How well do first-principles methods describe β-Si3N4 (P63/m)?

C33
- calculated, PBE: 520.4 GPa
- calculated, PET-OMat-S (machine-learned potential): 507.1 GPa
- calculated, CHGNet 0.3.0 (machine-learned potential): 382.5 GPa
- calculated, non-SCC DFTB (tight binding): 622.9 GPa
- calculated, PBEsol: 532 GPa
- calculated, PET-OMAD-S (machine-learned potential): 496.3 GPa
- calculated, PET-MAD-S 1.6 (machine-learned potential): 525.4 GPa
- calculated, PET-OMat-S+D3(BJ) (machine-learned potential): 522.3 GPa
- calculated, r2SCAN: 570 GPa
- measured: 600 GPa (β)
- measured: 574 GPa (β, single crystal)

Static dielectric constant
- calculated, PBEsol: 8.19
- calculated, r²SCAN+D4: 7.683
- calculated, r2SCAN: 7.7
- calculated, HSE06: 7.6
- calculated, PBE: 8.202
- measured: 7.9 (β, ceramic, 298 K)

Lattice constant a
- calculated, LDA: 7.59 Å
- calculated, PBE: 7.664 Å
- calculated, HSE06: 7.599 Å
- calculated, r2SCAN: 7.605 Å
- calculated, PBEsol: 7.627 Å
- measured: 7.607 Å

Lattice thermal conductivity at 300 K
- calculated, PET-MAD-S 1.6 (machine-learned potential): 164.8 W/(m K)
- calculated, Boltzmann equation in the hybrid HSE06, by the Boltzmann equation in HSE06: 200.3 W/(m K)
- calculated, Boltzmann equation in r²SCAN: 194.2 W/(m K)
- calculated, r2SCAN: 197.3 W/(m K)
- calculated, Boltzmann equation in the hybrid HSE06: 200.3 W/(m K)
- calculated, PBEsol: 155.8 W/(m K)
- calculated, PET-OMat-S (machine-learned potential): 150.7 W/(m K)
- calculated, Boltzmann equation in PBEsol: 152.6 W/(m K)
- measured: 20 W/(m K) (thermal conductivity, ceramic, 300 to 1260 K, hot-pressed, mean over range)
- measured: 0.3 W/(cm K), or 30 W/(m K) (thermal conductivity, β, ceramic, 298 K, hot-pressed)
- measured: 29 W/(m K) (thermal conductivity, ceramic, hot-pressed sintered body)

Thermal expansion at 300 K
- calculated, r2SCAN: 1.1 10⁻⁶/K
- measured: 3 10⁻⁶/K (β, ceramic, hot-pressed)
- measured: 3.2 10⁻⁶/K (ceramic, 293 to 1273 K, hot-pressed, 0% open porosity)
- measured: 3.3 10⁻⁶/K (phenacite type, ceramic)
- measured: 2.6 10⁻⁶/K (β, ceramic, 273 to 1273 K, hot pressed)

Highest zone-center phonon (calculated without LO-TO splitting)
- calculated, PBE: 1028 cm⁻¹
- calculated, vdW-DF-cx: 1034 cm⁻¹
- calculated, PET-OMAD-S+D3(BJ) (machine-learned potential): 1043 cm⁻¹
- calculated, MACE-MPA-0+D3(BJ) (machine-learned potential): 1005 cm⁻¹
- calculated, WC: 1040 cm⁻¹
- calculated, PET-OMat-S (machine-learned potential): 1028 cm⁻¹
- calculated, r2SCAN: 1069 cm⁻¹
- calculated, GFN1-xTB (tight binding): 849.4 cm⁻¹
- calculated, PBEsol: 1040 cm⁻¹
- calculated, HSE06: 1077 cm⁻¹
- calculated, PET-MAD-S 1.6 (machine-learned potential): 1044 cm⁻¹
- calculated, LDA: 1054 cm⁻¹
- calculated, non-SCC DFTB (tight binding): 1150 cm⁻¹
- calculated, SevenNet-l3i5 (machine-learned potential): 1017 cm⁻¹
- measured: 1047 cm⁻¹ (Raman)
- measured: 1045 cm⁻¹ (beta, ceramic, 300 K, micro-Raman)